| Crystal | Symmetry | Functional | Average volume per atom [Å³/atom] | measured |
|---|---|---|---|---|
| monoclinic SnGeSe$_{2}$ | P2$_{1}$/c | rev-vdW-DF2 | 25.4 | - |
| monoclinic Ir$_{8}$Rh$_{2}$Co | C2/m | r2SCAN meta-GGA | 13.9 | - |
| triclinic HfZrTa$_{4}$Al$_{2}$C$_{8}$ | P1 | N12 | 10.8 | - |
| cubic ZrTi$_{3}$Ni$_{4}$Ge$_{4}$ | P$\bar{4}$3m | MACE-MPA-0+D3(BJ) (machine-learned potential) | 15.1 | - |
| tetragonal HfCo$_{2}$Ni$_{2}$Ga$_{3}$ | P$\bar{4}$m2 | DFT-LDA | 12.3 | - |
| Th2NBiO | I-4m2 | MACE-MPA-0 (machine-learned potential) | 21.5 | - |
| YMoAs3 | P21/m | DFT (PBEsol) | 29.3 | - |
| rhombohedral Ta$_{2}$RuNiSi$_{2}$ | R3m | r2SCAN meta-GGA | 16.0 | - |
| orthorhombic Rb$_{4}$I$_{7}$Cl | Amm2 | r2SCAN+rVV10 | 46.0 | - |
| tetragonal W$_{2}$Mo | I4/mmm | PET-OMAD-S (machine-learned potential) | 15.6 | - |
| orthorhombic Sc$_{2}$Mn$_{2}$FeCo$_{3}$C$_{2}$ | Fmmm | DFT (PBEsol) | 11.0 | - |
| tetragonal Sr$_{2}$Cu$_{2}$ZnO$_{2}$S$_{2}$ | I4/mmm | SevenNet-0 (machine-learned potential) | 16.0 | - |
| tetragonal In$_{2}$GaAsSb$_{2}$ | I$\bar{4}$m2 | r2SCAN meta-GGA | 30.8 | - |
| Ti3Ag3S8 | R-3m | DFT (PBEsol) | 19.3 | - |
| Mg3YScCo2 | C2/m | r2SCAN+rVV10 | 20.1 | - |
| trigonal ScAl$_{2}$In$_{3}$N$_{6}$ | P31m | DFT (PBEsol) | 13.5 | - |
| monoclinic Rb$_{2}$TeBr$_{4}$I$_{2}$ | C2/m | r2SCAN meta-GGA | 39.2 | - |
| orthorhombic SrCrO$_{4}$ | Imma | r2SCAN meta-GGA | 15.1 | SrCrO4 (P21/c): volume = 14.26 Å³/atom (diffraction) |
| rhombohedral MgCdTe$_{2}$ | R3m | DFT (PBEsol) | 33.8 | - |
| In3Al3N5As | Cm | DFT (PBEsol) | 14.5 | - |
| orthorhombic EuIrSn$_{2}$ | Cmcm | CHGNet 0.3.0 (machine-learned potential) | 24.1 | - |
| tetragonal YScAuAg | P4mm | PET-OMAD-S (machine-learned potential) | 20.8 | - |
| rhombohedral RbCeSe$_{2}$ | R$\bar{3}$m | CHGNet 0.3.0 (machine-learned potential) | 33.5 | volume = 32.86 Å³/atom (153 K, diffraction) |
| cubic Ca$_{6}$VS$_{8}$ | Fm$\bar{3}$m | DFT (PBEsol) | 22.7 | - |
| tetragonal TaNb$_{2}$Mo$_{3}$ | P4/mmm | r2SCAN meta-GGA | 16.7 | - |
| InGa5Sb3BiAs2 | Pm | PET-MAD-S 1.6 (machine-learned potential) | 28.2 | - |
| orthorhombic SrPtSn$_{3}$ | Fmm2 | DFT (PBEsol) | 25.8 | - |
| orthorhombic Fe$_{2}$PtNi$_{5}$ | Pbam | MACE-MPA-0 (machine-learned potential) | 11.8 | - |
| Sr2Cu3Al6 | P-62m | PET-MAD-S 1.6 (machine-learned potential) | 19.9 | - |
| tetragonal CdSnSb$_{2}$ | I$\bar{4}$2d | sX-LDA | 33.4 | - |
| NbNiSi | Pnma | WC | 13.3 | - |
| tetragonal MnCrPt$_{6}$ | P4/mmm | DFT-LDA | 14.1 | - |